Q: What does r²SCAN+rVV10 give for the cesium cerium praseodymium selenide Cs2CePr2Se6 [C2/m]?
A: The cell volume per atom is 36.9 Å³/atom.

Q: What does r2SCAN meta-GGA give for the Sr-Rh-In-Sn compound Sr2Rh4InSn3 [P-4m2]?
A: The Drude plasma frequency is 3.76 eV, the rms Fermi velocity ⟨v_F²⟩^(1/2) is 4.96 ×10⁵ m/s, the ρ0λ product is 18.3 ×10⁻¹⁶ Ω m², the minimum unscreened plasma frequency is 3.14 eV, the highest plasma frequency ωp in any direction is 4.03 eV and the ρ0λ along the best axis is 15.3 ×10⁻¹⁶ Ω m².

Task: estimate the r2SCAN meta-GGA result for the chromium thorium nitride CrTh2N3 [Immm].
Answer: mean net atomic charge of Cr from Bader analysis 0.89 e, mean net atomic charge of Th from Bader analysis 2.23 e and mean net atomic charge of N from Bader analysis -1.78 e

Task: estimate the r2SCAN meta-GGA result for SrCu2Ge [P63/mmc].
Answer: Drude plasma frequency 4.83 eV, rms Fermi velocity ⟨v_F²⟩^(1/2) 7.42 ×10⁵ m/s, ρ0λ product 16.7 ×10⁻¹⁶ Ω m², minimum unscreened plasma frequency 3.15 eV, highest plasma frequency ωp in any direction 5.48 eV and ρ0λ along the best axis 13.7 ×10⁻¹⁶ Ω m²

Task: estimate the r²SCAN+rVV10 result for (NH4)2PO2NH2S [P-1].
Answer: calculated smallest valence-to-conduction band separation at the same k-point 4.47 eV

Q: What does HSE06 hybrid DFT give for V4SiTe4S4 [F-43m]?
A: The calculated band gap is 0.89 eV.

Task: estimate the r2SCAN meta-GGA result for the Sc-Ga-Al compound Sc2GaAl2 [P4/mbm].
Answer: average atomic basin volume of scandium from Bader analysis 12.9 Å3, average atomic basin volume of gallium from Bader analysis 29.1 Å3 and average atomic basin volume of aluminum from Bader analysis 20.4 Å3

Task: estimate the r²SCAN+rVV10 result for Tl2AuAsS4 [P21/m].
Answer: As–S nearest-neighbor distance 2.14 Å, Au–S nearest-neighbor distance 2.30 Å and Tl–S nearest-neighbor distance 3.04 Å

Task: estimate the HSE06 hybrid DFT result for Cr2O5 [Cmcm].
Answer: calculated band gap 3.05 eV

As measured, Fe4CaSb12 (Im-3) has a bulk modulus of 87 GPa (filled skutterudite, 300 K, high-pressure synchrotron powder XRD).
Q: What does r2SCAN meta-GGA give for filled skutterudite Fe4CaSb12?
A: The B0 is 73 GPa.

Task: estimate the r2SCAN meta-GGA result for the chromium protactinium sulfide CrPaS4 [C2/c].
Answer: m*_DOS (electrons) 3.5 m_e, effective density of states in the conduction band at room temperature 1.6e+20 cm⁻³, E(next same-spin CB) − E(lowest CB) 0.00 eV, E_CBM(opposite spin) − E_CBM 0.15 eV, mh* 2.2 m_e and mh* (DOS) 2.2 m_e

Q: What does r2SCAN meta-GGA give for Mg5Pd6Al [Immm]?
A: The average atomic basin volume of magnesium from Bader analysis is 5.5 Å3, the average atomic basin volume of palladium from Bader analysis is 25.0 Å3 and the average atomic basin volume of aluminum from Bader analysis is 7.8 Å3.

Task: estimate the r2SCAN meta-GGA result for the platinum germanide Pt3Ge2 [Cmcm].
Answer: interband ε2 at 0.5 eV 46, interband ε2 at 0.75 eV 25, interband ε2 at 1 eV 24, interband ε2 at 1.25 eV 25, interband ε2 at 1.5 eV 21 and interband ε2 at 2 eV 18

Q: What does r²SCAN+rVV10 shifted to the HSE06 gap give for CuC6O6S2F4·6H2O [P-1]?
A: The n(0) is 1.57, the ε_inf is 2.46, the refractive index n (λ = 589 nm) is 1.58, the Δn(λ → ∞) is 0.168, the birefringence at 589 nm is 0.180 and the Abbe number is 54.

Q: What does r2SCAN meta-GGA give for the lithium copper zirconium selenide LiCu3ZrSe4 [P-43m]?
A: The Zr–Se nearest-neighbor distance is 2.51 Å, the Cu–Se nearest-neighbor distance is 2.52 Å and the Li–Se nearest-neighbor distance is 2.52 Å.

Q: What does r2SCAN meta-GGA give for the calcium chromium iron phosphide CaCrFeP2 [I-4m2]?
A: The Ca 3d contribution to N(EF) in states per eV per Ca atom is 0.074, the Cr 3d contribution to N(EF) in states per eV per Cr atom is 0.35, the Fe 3d contribution to N(EF) in states per eV per Fe atom is 0.38 and the P 3p contribution to N(EF) in states per eV per P atom is 0.080.

Task: estimate the r2SCAN meta-GGA result for the Hf-Fe-Ru compound Hf2FeRu [P4/mmm].
Answer: electric field gradient Vzz at Hf 0.85 ×10²¹ V/m², EFG asymmetry (Hf) 0.00, magnitude of the Hf quadrupole coupling constant 69.0 MHz, frequency of the uppermost Hf NQR line 14.8 MHz, electric field gradient Vzz at Fe 0.38 ×10²¹ V/m² and EFG asymmetry (Fe) 0.00

Task: estimate the r²SCAN+U result for Ni3Mn2CrP6O24 [P1].
Answer: Ni 3d contribution to N(EF) in states per eV per Ni atom 0.20, Mn 3d contribution to N(EF) in states per eV per Mn atom 0.083, Cr 3d contribution to N(EF) in states per eV per Cr atom 0.35, P 3p contribution to N(EF) in states per eV per P atom 0.006 and O 2p contribution to N(EF) in states per eV per O atom 0.12

Q: What does r2SCAN meta-GGA give for La4Pt2In [Pbam]?
A: The DOS at EF is 0.67 per eV per atom.

Task: estimate the HSE06 hybrid DFT result for BaP4O11 [P21/c].
Answer: calculated band gap 7.11 eV

Task: estimate the r2SCAN meta-GGA result for Ti6Ca2O11N2 [Cm].
Answer: m*_DOS (electrons) 2.7 m_e, effective density of states in the conduction band at room temperature 1.1e+20 cm⁻³, energy distance from the lowest conduction band to the next 0.12 eV, mh* 6.9 m_e, mh* (DOS) 10 m_e and hole effective density of states (Nv) at room temperature 8.4e+20 cm⁻³

Q: What does r2SCAN meta-GGA give for the La-Y-Ga compound LaYGa2 [P4/mmm]?
A: The electric field gradient Vzz at Ga is 0.06 ×10²¹ V/m², the EFG asymmetry (Ga) is 0.00, the magnitude of the Ga quadrupole coupling constant is 0.240 MHz and the frequency of the uppermost Ga NQR line is 0.120 MHz.

Q: What does r2SCAN meta-GGA give for the Ba-Ag-Ga-Al compound Ba2AgGa4Al3 [P-4m2]?
A: The Re(ε) at 633 nm is 1.7 and the absorptive part ε2 of the complex permittivity for 633 nm light is 23.

Q: What does r²SCAN+U give for the potassium cadmium nickel fluoride K2CdNiF6 [Fm-3m]?
A: The ΔE to next VB (same spin) is 0.35 eV.

Task: estimate the HSE06 hybrid DFT result for the rubidium silver iron fluoride Rb2AgFeF6 [Fm-3m].
Answer: calculated smallest valence-to-conduction band separation at the same k-point 3.47 eV

Q: What does r²SCAN shifted to the HSE06 gap give for the strontium indium tantalum oxide Sr2InTaO6 [C2/m]?
A: The direct optical absorption onset E_onset at 1 μm⁻¹ is 6.20 eV, the calculated onset energy in excess of the band gap Eg is 0.45 eV, the direct optical absorption onset E_onset at 10 μm⁻¹ is 6.27 eV, the direct contribution to the absorption coefficient at 589 nm is 0.00 per μm and the ideal PCE at 0.5 μm absorber thickness (direct transitions only) is 0.0 %.

Task: estimate the r2SCAN meta-GGA result for the scandium zirconium carbide ScZrC [P2_1/c].
Answer: mean net atomic charge of Sc from Bader analysis 1.48 e, mean net atomic charge of Zr from Bader analysis 0.82 e and mean net atomic charge of C from Bader analysis -2.31 e

Task: estimate the r²SCAN shifted to the HSE06 gap result for CsDySe2O8 [P-3].
Answer: refractive index perpendicular to the c axis at 589 nm 1.62 and refractive index nc at 589 nm 1.64

Task: estimate the r2SCAN meta-GGA result for the yttrium scandium copper germanide YSc2Cu4Ge4 [Immm].
Answer: unscreened Drude ħω_p 3.11 eV, smallest eigenvalue of the unscreened plasma frequency tensor 2.46 eV, lowest volume plasmon energy Ep 15.98 eV, solar absorptance at zero transmittance 50 %, daylight transmittance of a 10 nm film 21 % and hyperbolic bandwidth 0.00 eV

Q: What does r2SCAN meta-GGA give for the platinum tin phosphide Pt7SnP2 [I4/mmm]?
A: The average atomic basin volume of platinum from Bader analysis is 17.4 Å3, the average atomic basin volume of tin from Bader analysis is 13.9 Å3 and the average atomic basin volume of phosphorus from Bader analysis is 11.2 Å3.

Task: estimate the r2SCAN meta-GGA result for the Zr-Pd-In compound Zr2Pd9In [P4/mmm].
Answer: cell volume per atom 16.0 Å³/atom

Q: What does r²SCAN+rVV10 shifted to the HSE06 gap give for Rb2AuAs [Cmcm]?
A: The index of refraction along a at a wavelength of 589 nm is 2.70, the real part of the refractive index for E ∥ b at 589 nm is 3.49 and the refractive index nc at 589 nm is 3.41.